When As4Pb3 (space group P-43m, cubic) is calculated with rev-vdW-DF2, the bulk modulus is 29 GPa.

We ran HSE06 on BaGe2PdRh (space group I-4m2, tetragonal) (remark: doubtful: it includes the strain energy of another functional's geometry) and found that its energy of formation is -0.77 eV per atom.

When BiNaTe2 (space group R3m, rhombohedral) is calculated with PBEsol, the mean electron mass is 0.13 electron masses.

When ordered Sr0.5Ca1.5Ga (space group P4mm, tetragonal) is calculated with r2SCAN, the volume is 31.8 Å³ per atom.

When Mn2Ge (space group P63/mmc) (+1% biaxial strain in the (0001) plane, other dimensions held) is calculated with SevenNet-0 (machine-learned potential), the lowest optical phonon at the zone centre (negative if imaginary) is -97.56 cm⁻¹.

When In3GaSe3S (space group Cm) (+0.5% uniaxial strain along [001]) is calculated with r²SCAN+D3(BJ), the computed smallest direct gap is 0.982 eV.

Experiment gives unstrained AlN (2H, P63mc) a band gap of 6.2 eV (300 K). We ran TASK on w-aluminum nitride ([1-100], [11-20] shear strain component = +1.5%) and found that its computed band gap is 5.98 eV.

In the lab, unstrained BiVO4 (I41/amd) shows a volume of 14.63 Å³/atom (diffraction). We ran r2SCAN on dreyerite (bismuth vanadate) ((001) biaxial strain, ε = -1.6%) and found that its volume is 14.0 Å³ per atom.

We ran PBE0 on ordered Sc0.5Al0.5N (space group R-3m, rhombohedral) (under 5 GPa) and found that its computed smallest direct gap is 4.615 eV.

We ran rigid-ion Morse (force field) on Ba2O8Sn3 (space group C2/m, monoclinic) (+1.5% biaxial strain in (001), no Poisson relaxation) and found that its lowest optical phonon at the zone centre (negative if imaginary) is 81.69 cm⁻¹.

We ran HISS on NiPd5In2Sn4 (space group Immm) and found that its density of states within about 0.4 eV of the Fermi level is 0.223 states/eV per atom and its energy of mixing from Ni3InSn2 and Pd3InSn2 in the P6/mmm structure is 12.74 meV/atom.

When VRuIr2O8 (space group Immm) is calculated with SevenNet-0 (machine-learned potential) (remark: without LO-TO splitting), the top optical phonon is 646 cm⁻¹.

When AsLi3Se4 (space group P-43m, cubic) is calculated with SCAN+rVV10, the energy of formation is -0.78 eV per atom.

We ran r²SCAN+SOC on SrAu2ZnAl2 (space group C2/m) and found that its density of states within about 0.4 eV of the Fermi level is 0.302 states/eV per atom.

We ran LDA on AgAuCdGeTe4 (space group I-4, tetragonal) and found that its lowest optical phonon at the zone centre (negative if imaginary) is 14.40 cm⁻¹.

We ran r2SCAN on PbSe2Sr4Te3 (space group Cm, monoclinic) and found that its mean distance from Se to its 6 nearest neighbours is 3.203 Å and its mean distance from Te to its 6 nearest neighbours is 3.297 Å.